Calculated properties

With r2SCAN meta-GGA, we obtain for Ni2In-type MnNiGe a volume of 13.1 Å^3/atom.

With r2SCAN meta-GGA, we obtain for YMg14Sb (Amm2, #38) a volume of 23.3 Å^3/atom.

With r2SCAN+rVV10, we obtain for NaOsBr6 (C2/c, #15) a volume of 28.4 Å^3/atom.

Calculations on CsK2CdCl5 (Immm) with r2SCAN+rVV10 yield a volume of 30.9 Å^3/atom.

Calculations on Sc2Pt4AlSi (Amm2, #38) with r2SCAN meta-GGA yield a volume of 16.1 Å^3/atom.

With r2SCAN meta-GGA, we obtain for Na2Ca3B5O8(SO4)2(OH)2Cl (C2/c, #15) a volume of 11.2 Å^3/atom. In the lab, Na2Ca3B5O8(SO4)2(OH)2Cl (C2/c) shows a volume of 11.37 Å³/atom (diffraction).

Calculations on ZrAl2Si (I-4m2) with r2SCAN meta-GGA yield a volume of 16.4 Å^3/atom.

With r2SCAN+rVV10, we obtain for PdSeBr2 (P-1) a volume of 25.4 Å^3/atom.

Calculations on RbNpVO6 (C2, #5) with r2SCAN meta-GGA yield a volume of 18.8 Å^3/atom.

With r2SCAN meta-GGA, we obtain for AgMnSe2 (P-3m1, #164) a volume of 20.3 Å^3/atom.

Calculations on Pd8CuSi2 (Immm, #71) with r2SCAN meta-GGA yield a volume of 14.3 Å^3/atom.

With r2SCAN+U, we obtain for K2CoSiO4 (Pca21, #29) a volume of 14.5 Å^3/atom.

With r2SCAN meta-GGA, we obtain for Li3ReH8 (I-42m, #121) a volume of 7.6 Å^3/atom.

With r2SCAN meta-GGA, we obtain for EuCu4Ga (Cmmm, #65) a volume of 15.7 Å^3/atom.

Calculations on Ba3MgAg2 (P4/mmm) with r2SCAN meta-GGA yield a volume of 36.5 Å^3/atom.

Calculations on Rb3U2PuS6 (C2/m) with r2SCAN+rVV10 yield a volume of 28.4 Å^3/atom.

With r2SCAN+rVV10, we obtain for K4HoAc3S8 (R-3m, #166) a volume of 29.3 Å^3/atom.

With r2SCAN+rVV10, we obtain for GdSbTe (P4/nmm) a volume of 28.3 Å^3/atom.

Calculations on TbHg (Pm-3m) with r2SCAN meta-GGA yield a volume of 25.5 Å^3/atom. Measurements on TbHg (Pm-3m) find a volume of 25.12 Å³/atom (diffraction).

With r2SCAN+rVV10, we obtain for KBa2NpS5 (Immm, #71) a volume of 31.4 Å^3/atom.

With r2SCAN meta-GGA, we obtain for Y3Pd2Au (Cmmm, #65) a volume of 22.0 Å^3/atom.

With r2SCAN meta-GGA, we obtain for BaPd4Ga8 (I4/mmm, #139) a volume of 17.3 Å^3/atom.

Calculations on TlCdVBr6 (C2, #5) with r2SCAN+U+rVV10 yield a volume of 31.9 Å^3/atom.

Calculations on Pr7C3I10 (P-1, #2) with r2SCAN+rVV10 yield a volume of 33.8 Å^3/atom.

With r2SCAN meta-GGA, we obtain for AgAl7 (P-1) a volume of 16.2 Å^3/atom.

Calculations on Na3Y3(BO3)4 (P63mc) with r2SCAN meta-GGA yield a volume of 13.6 Å^3/atom. As measured, it has a volume of 13.59 Å³/atom (293 K, diffraction).

Calculations on C5H4ClNO2 (P21/c, #14) with r2SCAN+rVV10 yield a volume of 10.8 Å^3/atom. In experiments on it, the volume is 11.56 Å³/atom (298 K, diffraction).

With r2SCAN meta-GGA, we obtain for LaPO4 (lanthanum phosphate) (I41/amd, #141) a volume of 13.8 Å^3/atom. Experimentally, LaPO4 (P21/c) has a volume of 12.66 Å³/atom (diffraction).

Calculations on SrCa(OH)2Br2 (P3m1, #156) with r2SCAN meta-GGA yield a volume of 18.7 Å^3/atom.

Calculations on La2ScIn2 (C2/m) with r2SCAN meta-GGA yield a volume of 31.3 Å^3/atom.

Calculations on Sr2Mg12Au7 (P-6, #174) with r2SCAN meta-GGA yield a volume of 21.6 Å^3/atom.

Calculations on Rb3K3HgF8 (R-3m, #166) with r2SCAN meta-GGA yield a volume of 21.3 Å^3/atom.